{"formula": "moly disilicide (MoSi2)", "sg": "P4/mmm, no. 123", "xc": "HSE", "remark": "doubtful", "average Fermi velocity [10⁵ m/s]": 7.346}
{"formula": "Sn2AsTe", "sg": "R-3m", "xc": "HISS", "remark": "doubtful", "average Fermi velocity [10⁵ m/s]": 8.221}
{"formula": "Pt-Ag-Zn compound Pt2AgZn", "sg": "P4/mmm, no. 123", "xc": "BLYP", "remark": "doubtful", "average Fermi velocity [10⁵ m/s]": 9.069}
{"formula": "In", "sg": "Cmcm", "xc": "vdW-DF-C09", "remark": "doubtful", "average Fermi velocity [10⁵ m/s]": 13.30}
{"formula": "lanthanum gallium silicide LaGaSi", "sg": "P-6m2, no. 187", "xc": "r²SCAN", "remark": "doubtful: two programs disagree under PBEsol", "average Fermi velocity [10⁵ m/s]": 4.888, "free-carrier plasma energy averaged over all directions [eV]": 3.022, "intraband plasma energy for polarisation parallel to the basal plane [eV]": 3.228}
{"formula": "Si2Al", "sg": "P4/mmm, no. 123", "case": "fixed Ga2Al cell", "xc": "rev-vdW-DF2", "remark": "doubtful", "average Fermi velocity [10⁵ m/s]": 10.66}
{"formula": "Cd-Nb-Pt compound CdNbPt2", "sg": "P4/mmm, no. 123", "xc": "HSE", "remark": "doubtful", "average Fermi velocity [10⁵ m/s]": 8.055}
{"formula": "Ag-Cu compound AgCu", "sg": "Pm-3m, no. 221", "case": "fixed PdCu cell", "xc": "vdW-DF-cx", "remark": "doubtful", "average Fermi velocity [10⁵ m/s]": 11.34}
{"formula": "metallic silver (Ag)", "sg": "R-3m, no. 166", "xc": "r²SCAN", "remark": "doubtful", "average Fermi velocity [10⁵ m/s]": 13.82}
{"formula": "yttrium copper phosphide YCuP2", "sg": "I-4m2, no. 119", "xc": "HSE", "remark": "doubtful", "average Fermi velocity [10⁵ m/s]": 6.095}
{"formula": "Cd2ScGe", "sg": "P4/mmm", "xc": "LDA", "remark": "doubtful", "average Fermi velocity [10⁵ m/s]": 7.235}
{"formula": "Pt-In-Zn compound Pt2InZn", "sg": "Pmmm, no. 47", "xc": "HSE", "remark": "doubtful", "average Fermi velocity [10⁵ m/s]": 11.02}
{"formula": "ordered Hf0.25Zr0.75", "sg": "Pmm2, no. 25", "xc": "SOGGA", "remark": "doubtful", "average Fermi velocity [10⁵ m/s]": 2.866}
{"formula": "Rh-Pt-Zn compound RhPt2Zn", "sg": "Cmmm, no. 65", "case": "under biaxial strain of -4.5% in the (001) plane", "xc": "rev-vdW-DF2", "average Fermi velocity [10⁵ m/s]": 4.508, "E_strain [meV atom⁻¹]": 76.38, "mean in-plane stress σ∥ (positive = tensile) [GPa]": -17.37}
{"formula": "Zr-Cd-Ga compound ZrCdGa2", "sg": "P4/mmm, no. 123", "xc": "BEEF-vdW", "remark": "doubtful", "average Fermi velocity [10⁵ m/s]": 7.255}
{"formula": "Cu2AgZn", "sg": "Pm", "xc": "HSE", "remark": "doubtful", "average Fermi velocity [10⁵ m/s]": 11.77}
{"formula": "AuSn", "sg": "P-6m2", "case": "on the lattice of AuAl", "xc": "HSE", "remark": "doubtful", "average Fermi velocity [10⁵ m/s]": 11.37}
{"formula": "TiPtNiZn", "sg": "I-4m2", "case": "-2.25% uniaxial strain along [100], other dimensions held", "xc": "LDA", "average Fermi velocity [10⁵ m/s]": 1.547, "E_strain [meV atom⁻¹]": 5.377, "uniaxial stress (+ tensile, − compressive) [GPa]": -5.859}
{"formula": "TiZn", "sg": "P4/nmm", "case": "on the lattice of TiAg", "xc": "r²SCAN", "remark": "doubtful", "average Fermi velocity [10⁵ m/s]": 2.788}
{"formula": "Li-Ag-Cu compound LiAgCu", "sg": "Imm2, no. 44", "case": "fixed AuAgCu cell", "xc": "GGA-PBEsol", "remark": "doubtful", "average Fermi velocity [10⁵ m/s]": 8.891}
{"formula": "BaSbSi", "sg": "P-6m2, no. 187", "case": "fixed BaGeSi cell", "xc": "GGA-PBEsol", "remark": "doubtful", "average Fermi velocity [10⁵ m/s]": 7.033}
{"formula": "LaCo", "sg": "R-3m", "xc": "r²SCAN", "average Fermi velocity [10⁵ m/s]": 1.725}
{"formula": "Al2RuPd", "sg": "Fm-3m", "case": "on the lattice of Hf2RuPd", "xc": "optB88-vdW", "remark": "doubtful", "average Fermi velocity [10⁵ m/s]": 4.232}
{"formula": "L12 CrPt3", "case": "+1.5% biaxial (001) strain at constant perpendicular cell length", "xc": "GGA-PBEsol", "remark": "doubtful", "average Fermi velocity [10⁵ m/s]": 2.867}
{"formula": "L12 TiPd3", "case": "under biaxial strain of -0.75% in the (111) plane", "xc": "OFR2", "average Fermi velocity [10⁵ m/s]": 2.275, "E_strain [meV atom⁻¹]": 2.279, "mean in-plane stress σ∥ (positive = tensile) [GPa]": -3.239}
{"formula": "zirconium monogermanide (ZrGe)", "sg": "Cmcm, no. 63", "xc": "HSE", "remark": "doubtful", "average Fermi velocity [10⁵ m/s]": 4.637}
{"formula": "magnesium phosphide MgP", "sg": "P-6m2, no. 187", "xc": "r²SCAN", "remark": "doubtful", "average Fermi velocity [10⁵ m/s]": 5.997}
{"formula": "NiAs-type chromium(II) telluride", "xc": "LDA", "remark": "doubtful", "average Fermi velocity [10⁵ m/s]": 3.707}
{"formula": "Rh-Au-Sn compound RhAuSn2", "sg": "P-3m1, no. 164", "xc": "rMS-RPBEl", "remark": "doubtful", "average Fermi velocity [10⁵ m/s]": 8.522}
{"formula": "WRuNi2", "sg": "I4/mmm", "xc": "HISS", "remark": "doubtful", "average Fermi velocity [10⁵ m/s]": 3.822}
{"formula": "vanadium metal (V)", "sg": "Im-3m, no. 229", "case": "+0.75% uniaxial strain parallel to [111]", "xc": "r2SCAN+rVV10", "average Fermi velocity [10⁵ m/s]": 4.133, "free-carrier plasma energy averaged over all directions [eV]": 8.246, "intraband plasma energy for polarisation parallel to the basal plane [eV]": 8.228, "intraband plasma frequency ωp (E ∥ c) [eV]": 8.281, "mean ρ0 × λ over crystal directions [10⁻¹⁶ Ω m²]": 3.503, "basal-plane ρλ [10⁻¹⁶ Ω m²]": 3.522, "experiment": "unstrained V (Im-3m): plasma energy 5.16 eV (Drude fit by eye to infrared optical constants), plasma energy 5.2 eV, plasma energy 4.92 eV (from infrared Drude fit, optical)"}
{"formula": "titanium (Ti)", "sg": "P6/mmm, no. 191", "case": "-1.2% uniaxial strain parallel to [1-100]", "xc": "HSE", "average Fermi velocity [10⁵ m/s]": 2.210, "E_strain [meV atom⁻¹]": 1.507, "uniaxial stress (+ tensile, − compressive) [GPa]": -2.249}